Simulation summary

compound, symmetry, system, experiment, method, remark, result
TaNb3N4, P3m1, -, -, DFT-PBEsol, -, a 3.146 Å; lattice parameter c 11.99 Å; D_calc 8.335 g/cm³; avg. NN distance rNN 1.970 Å
Li2BiNbO6, R3, -, -, DFT-HSE06, -, "theoretical direct gap Eg,dir 2.806 eV"
orthorhombic Pb₃SSe₂, Immm, -, -, PET-MAD-S 1.6 (machine-learned potential), -, V/N 28.6 A^3/atom
tetragonal BaZnAsF, P4/nmm, -2.4% strain applied along the [100] axis, "unstrained BaZnAsF (tetragonal ZrCuSiAs-type, P4/nmm): a = 4.238, c = 9.528 Å (300 K, powder XRD)", DFT-r2SCAN, -, lattice parameter c 9.665 Å; D_calc 5.813 g/cm³; avg. NN distance rNN 2.582 Å; min. F–1NN distance 2.617 Å; distance from F to its farthest first-shell neighbor 2.635 Å; strain averaged over the two transverse directions 0.649 %
rhombohedral Cd₂PCl, R3m, -, -, PET-OMat-S (machine-learned potential), -, G_VRH 9.92 GPa; VRH-averaged elastic modulus E 26.19 GPa; C11 65.91 GPa; C12 36.17 GPa; C13 8.78 GPa; C33 22.77 GPa
rutile tin dioxide, -, (001) in-plane biaxial strain of +1.6%, -, DFT (LDA), -, energy difference ΔE with respect to the unstrained lattice 5.685 meV/atom; ⟨σ∥⟩ (tension positive) 4.733 GPa
tetragonal Ca₃Hf₃Pb₂C₂, P4̄m2, -, -, DFT-r2SCAN, -, V/N 21.0 A^3/atom
L21 Ni₂MnSn, -, (111) in-plane biaxial strain of -1.5%, "unstrained Ni2MnSn (L2_1 Heusler austenite, Fm-3m): a = 6.046 Å", DFT-PBEsol, -, a 5.927 Å; D_calc 9.289 g/cm³; avg. NN distance rNN 2.547 Å; min. Mn–1NN distance 2.543 Å; distance from Mn to its farthest first-shell neighbor 2.635 Å; out-of-plane strain ε⊥ for the (111) orientation 1.185 %
beta-tridymite silica, P6₃/mmc, +1.2% strain applied along the [112̄0] axis, unstrained SiO2 (P63/mmc): volume = 15.23 Å³/atom (diffraction), Vashishta (force field), -, V/N 17.2 A^3/atom
hexagonal LaCrGe₃, P6₃/mmc, non-spin-polarized, -, DFT-PBEsol, -, N(E) within ~0.2 eV of EF 0.734 states/eV per atom
tetragonal Cu₂ZnGeTe₄, I4̄, "+1.6% biaxial strain in (001), no Poisson relaxation", -, DFT-HSE06, -, theoretical band-gap energy 0.46 eV
wüstite (iron(II) oxide), -, "+1% biaxial strain in (001), no Poisson relaxation", "FeO (Fm-3m): ordered moment = 4.03 μB (for Fe, for the composition Fe₀.₉₉O, at 8 K, by neutron diffraction, on a powder)", DFT-PBE, -, N(E) within ~0.2 eV of EF 0.647 states/eV per atom; average vF 3.131 10⁵ m/s; near-EF spin polarization -98.35 %; largest atomic spin magnetic moment 3.579 Bohr magnetons
orthorhombic Hf₄CN₃, Pmmm, -, -, SevenNet-l3i5 (machine-learned potential), -, G_VRH 129.4 GPa; VRH-averaged elastic modulus E 330.1 GPa
rhombohedral ZrRuN₂, R3̄m, -1.5% strain applied along the [112̄0] axis, -, SevenNet-0+D3(BJ) (machine-learned potential), -, lowest optical phonon frequency at Γ (imaginary shown as negative) -172.1 cm^-1
Pt2Ni2GeSi3, P4mm, +2% biaxial strain in the (001) plane, -, DFT-PBE, -, N(E) within ~0.2 eV of EF 0.285 states/eV per atom; energy difference ΔE with respect to the unstrained lattice 8.031 meV/atom; ⟨σ∥⟩ (tension positive) 4.438 GPa
orthorhombic NiZnN₂Cl₂, Amm2, P = 2 GPa, -, DFT-PBE, -, theoretical band-gap energy 0.00 eV
monoclinic TiRu₃O₈, P2/m, (001) in-plane biaxial strain of -1%, -, DFT-PBEsol, -, V/N 10.3 A^3/atom
rhombohedral Au₃AsSe₃, R3c, -, -, SevenNet-l3i5+D3(BJ) (machine-learned potential), -, compression modulus 38 GPa
rhombohedral GST124, R3̄m, (0001) in-plane biaxial strain of +0.5%, -, DFT-PBEsol, doubtful, N(E) within ~0.2 eV of EF 0.336 states/eV per atom
tetragonal NiAgSi₄, P4/mmm, (001) in-plane biaxial strain of -3%, -, SevenNet-0 (machine-learned potential), -, V/N 16.2 A^3/atom
trigonal Cs₄BiTaF₁₂, P3̄m1, -, -, DFT-PBE, doubtful, lattice parameter c 10.89 Å
trigonal AgAuO₂, P3̄m1, -, -, DFT-PBEsol, -, V/N 13.4 A^3/atom
hexagonal niobium carbide, P6̄m2, -, NbC (Fm-3m): formation enthalpy = -138 kJ/mol (298 K), DFT-PBE, -, ΔEf -0.20 eV atom⁻¹
rhombohedral Ni₄GeSi, R3̄m, -, -, DFT-PBEsol, -, V/N 12.5 A^3/atom
rhombohedral Ga₇AlN₂As₆, R3, -, -, GFN1-xTB (tight binding), -, lowest optical phonon frequency at Γ (imaginary shown as negative) 62.02 cm^-1
MgZnO2, P4/mmm, -3% uniaxial strain along [110], -, DFT-PBEsol, -, static dielectric constant κ 17.0
monoclinic Bi₄AsO₄Br, C2/m, P = 0.5 GPa, -, DFT-PBE, -, V/N 19.8 A^3/atom
trigonal KAlSnO₄, P31c, -, -, MACE-MPA-0 (machine-learned potential), -, ΔEf -2.25 eV atom⁻¹
monoclinic Pb₂HfGeN₄, Cm, +2% strain applied along the [100] axis, -, MACE-MPA-0 (machine-learned potential), -, V/N 17.1 A^3/atom
tetragonal hafnium titanate, P4̄2₁m, (110) in-plane biaxial strain of -2.4%, -, DFT-PBE, -, ⟨σ∥⟩ (tension positive) -14.93 GPa
alpha-copper indium diselenide, -, (001) in-plane biaxial strain of -1.5%, unstrained CuInSe2 (I-42d): band gap = 1.04 eV (298 K), DFT (LDA), -, theoretical band-gap energy 0.00 eV
rhombohedral calcium titanate, R3m, -, "CaTiO3 (perovskite, orthorhombic, Pnma): formation enthalpy = -1661 kJ/mol (298 K)", DFT-r2SCAN, -, ΔEf -3.41 eV atom⁻¹